DFT results

BaAuP (P63/mmc, no. 194) by HSE => V/N 25.7 A^3/atom
FrTl2TaO4 (I-42m, no. 121) by HISS => V/N 23.0 A^3/atom
GaAl3N4 (P-4m2), -3.6% biaxial strain in the (001) plane by PET-OMAD-S+D3(BJ) (machine-learned potential) => V/N 10.2 A^3/atom
RbAuH2I4 (I222) by optB88-vdW => V/N 33.7 A^3/atom
ZrWSn2Se8 (C2/m) by r2SCAN+D3(BJ)-ATM => V/N 26.0 A^3/atom
tetragonal Cu2CdGeSe4 by DFT-LDA => V/N 22.3 A^3/atom
Y3Lu3Al2O2 (Fmmm, no. 69) by r2SCAN+rVV10 => V/N 20.0 A^3/atom
Na3BiSb2Te6 (C2/m, no. 12) by GGA-PBEsol (remark: doubtful: it relaxed to a cell whose proportions differ from the given one's by over 8%) => V/N 31.3 A^3/atom
Pb3GeO8 (R-3, no. 148) by GGA-PBEsol => V/N 11.8 A^3/atom
rhombohedral BiFeO3 (R3c), -1% biaxial strain in the (0001) plane by HSE => V/N 12.4 A^3/atom; vs measured: unstrained BiFeO3 (R3c): volume = 12.47 Å³/atom (295 K, diffraction)
Ba2SrWO6 (Fm-3m, no. 225) by HSEsol => V/N 15.5 A^3/atom
AgInGa4TeS3Se4 (Cm, no. 8) by SevenNet-0 (machine-learned potential) => V/N 26.0 A^3/atom
La2Zn2I (P-6m2) by SCAN => V/N 28.4 A^3/atom
ZrCu2Hg (Fm-3m, no. 225) by mBEEF => V/N 15.8 A^3/atom
ordered Sb2S0.5Se0.5Te2 (Pm, no. 6) by rVV10 => V/N 31.5 A^3/atom
CuRh2Pt (I4/mmm, no. 139) by r2SCAN+SOC => V/N 13.6 A^3/atom
InSbSe3 (Cmc21), +1.5% uniaxial strain along [100] by MACE-MPA-0+D3(BJ) (machine-learned potential) => V/N 26.3 A^3/atom
TiPtCoAl (F-43m) by r²SCAN (remark: not the ground state) => V/N 14.0 A^3/atom
SrAs2 (P21/m) by HSEsol => V/N 24.9 A^3/atom
PtTe (R3m, no. 160) by HSE => V/N 22.2 A^3/atom; vs measured: PtTe (P63/mmc): volume = 19.93 Å³/atom (diffraction)
FePdCu2 (P4mm, no. 99), -1% strain applied along the [100] axis by EAM (force field) => V/N 12.7 A^3/atom
K2NaBi (P63/mmc, no. 194), (0001) plane strained biaxially by -1% by r²SCAN => V/N 38.9 A^3/atom
WC-type TaC (P-6m2) by DFT-LDA => V/N 11.1 A^3/atom; vs measured: TaC (Fm-3m): volume = 11.04 Å³/atom (diffraction)
WO3 (P4/nmm), -2.4% biaxial strain in the (100) plane by rev-vdW-DF2 => V/N 13.5 A^3/atom; vs measured: unstrained WO3 (P4/nmm): volume = 13.83 Å³/atom (diffraction)